We ran DFT-r2SCAN on Al₂ZrO₅ (Cmcm) ((001) in-plane biaxial strain of -1%) and found that its mean atomic volume is 11.1 Å^3/atom.
When ZnIn₂SnAs₄ (I4̄2m) is calculated with DFT-HSE06, the calculated Eg (direct) is 0.504 eV.
We ran DFT-r2SCAN on chalcopyrite ZnGeSb₂ (I4̄2d) ((001) in-plane biaxial strain of +3%) and found that its a-axis lattice constant is 6.302 Å, its unit-cell edge length c is 11.82 Å, its D_calc is 5.397 g/cc, its average nearest-neighbor distance is 2.670 Å, its shortest center-to-vertex distance in the Ge coordination polyhedron is 2.680 Å and its largest Ge–ligand distance in the first coordination shell is 2.680 Å.
We ran r2SCAN+D3(BJ)-ATM on KNaSb₂O₄ (C2) and found that its electron effective mass m* is 0.74 m_e.
When Ti2WIn (P4/mmm) (+2% uniaxial strain along [110]) is calculated with DFT-r2SCAN, the a-axis lattice constant is 3.320 Å, the unit-cell edge length c is 6.368 Å, the D_calc is 9.335 g/cc, the average nearest-neighbor distance is 2.767 Å, the shortest center-to-vertex distance in the In coordination polyhedron is 2.917 Å and the largest In–ligand distance in the first coordination shell is 3.320 Å.
We ran optB86b-vdW on WRu₃Si₂ (P4/mmm) and found that its mean atomic volume is 13.2 Å^3/atom.
We ran DFT-PBEsol on Ta₃Ga₃B (Imm2) and found that its formation energy is -0.12 eV/atom.
When Ge₂AlTaO₆ (R3̄m) is calculated with DFT-HSE06, the bulk modulus B0 is 149 GPa.
We ran SevenNet-0 (machine-learned potential) on AgCu3Al2 (Cmmm) and found that its Voigt–Reuss–Hill shear modulus is 28.42 GPa, its VRH-averaged elastic modulus E is 79.33 GPa, its Voigt-Reuss-Hill Poisson ratio ν_VRH is 0.396, its polycrystalline longitudinal sound velocity is 4.820 km/s, its speed of sound (shear waves, polycrystal) is 2.003 km/s and its θD^el is 281.5 K.
When TiSe (P6̄m2) is calculated with PET-OMAD-S (machine-learned potential), the bulk modulus B0 is 120 GPa.
We ran DFT-PBEsol on Y6WO12 (R-3) (+1.2% uniaxial strain along [0001]) (remark: without LO-TO splitting) and found that its highest optical phonon frequency at Γ is 774 cm^-1.
We ran SCAN on WCuAl4 (I4/mmm) and found that its mean atomic volume is 17.3 Å^3/atom.
As measured, BaSnS2 (monoclinic, P21/c) has a Debye temperature of 198 K (powder, calorimetric, heat capacity). We ran DFT-PBEsol on BaSnS₂ (P2₁/m) and found that its speed of sound (shear waves, polycrystal) is 1.796 km/s and its θD^el is 196.3 K.
When LaFeSb2 (P4/nmm) is calculated with DFT-PBEsol (remark: not the ground state; doubtful), the calculated VBM–CBM gap is 0.00 eV.
We ran HSE06+BSE on Rb₂SeCl₆ (Fm3̄m) and found that its binding energy E_bind of the lowest momentum-direct exciton is 1.031 eV and its E_opt (first bright exciton) is 2.718 eV.
When LaSnC (P4/nmm) is calculated with DFT-r2SCAN, the D_calc is 6.167 g/cc, the average nearest-neighbor distance is 2.677 Å, the a-axis lattice constant is 3.946 Å, the unit-cell edge length c is 9.326 Å and the C-site bond length averaged over the 4 nearest neighbours is 2.475 Å.